Simulation summary

GGA-PBE gives a Pd-for-Pt substitution (PdPt) in L10 PtZn (P4/mmm) (6.25% Pd-doped) an a of 2.884 angstrom, a c-axis lattice parameter of 3.511 angstrom, an average bond length at the dopant site (12 nearest neighbors) of 2.754 angstrom and a per-atom volume change ΔV/V0 of -0.159 %.
MACE-MPA-0 (machine-learned potential) gives the (100) surface of PtNiAl2 (P21) (9.5 Å film) a surface energy σ of 1.44 J/m2.
GGA-PBEsol gives Mo1 Re1 W2 (Ama2) a crystallographic density Dx of 17.40 g/cm^3, an average nearest-neighbor distance of 2.564 angstrom, an a of 5.004 angstrom, a b of 7.040 angstrom, a c-axis lattice parameter of 7.041 angstrom and a W–neighbour distance averaged over the 14 closest atoms of 2.897 angstrom.
SCAN gives Au1 Pt1 (P4/mmm) (remark: doubtful: it includes the strain energy of another functional's geometry) a ΔH_mix from the Fm-3m end members Pt and Au of 102.8 meV/atom.
MACE-MPA-0+D3(BJ) (machine-learned potential) predicts that LuGa3O6 (Cm) has an average volume per atom of 11.8 Å³/atom.
GGA-PBE predicts that a (010) slab of O5 Ta2 (Cmmm) (6.6 Å thick film) has a surface energy σ of 0.64 J/m2.
GGA-PBE predicts that Hf substituting for Ba in Ba3N (P63/mcm) (1 in 18) has a c-axis lattice parameter of 6.913 angstrom, an average bond length at the dopant site (2 nearest neighbors) of 1.976 angstrom and a per-atom volume change ΔV/V0 of -4.293 %.
r²SCAN predicts that a (100) slab of N2 Nb1 Ta1 (Imm2) (7.3 Å thick film) has a workfunction of 4.36 eV.
TPSS gives C3 Ti1 Zr2 (Immm) a DOS within ~0.4 eV of EF of 0.167 states/eV per atom.
SevenNet-l3i5 (machine-learned potential) gives Zr substituting for Hf in Hf2TiN3 (I4/mmm) (1 in 10) an energy of substitution of 0.26 eV.
LAK gives Na (R-3m) a DOS within ~0.4 eV of EF of 0.440 states/eV per atom.
r²SCAN predicts that the neutral O vacancy (VO) (site 1 of 3) in β-Li3AsO4 (vs. pure elements, 32 atoms/cell) has a formation enthalpy of 3.47 eV.
MACE-MPA-0+D3(BJ) (machine-learned potential) predicts that delafossite CuRhO2 (R-3m) has an average volume per atom of 11.9 Å³/atom. In experiments on it, the volume is 11.71 Å³/atom (diffraction).
GGA-PBEsol predicts that Pd1 Pt1 Te2 (P-3m1) has an a of 4.183 angstrom, a c-axis lattice parameter of 5.599 angstrom, a crystallographic density Dx of 10.89 g/cm^3, an average nearest-neighbor distance of 2.779 angstrom and a shortest interatomic distance d_min of 2.772 angstrom.
LDA predicts that a Mn-for-Li substitution (MnLi) in H1 Li1 O1 (P4/nmm) (1/16 substitution) has a net spin magnetic moment per cell of 4 μB and a largest local magnetic moment (spin contribution) of 3.365 μB.
r²SCAN gives Ag1 Te2 Y1 (P-421m) (remark: doubtful: it includes the strain energy of another functional's geometry) an E_f of -1.09 eV/atom.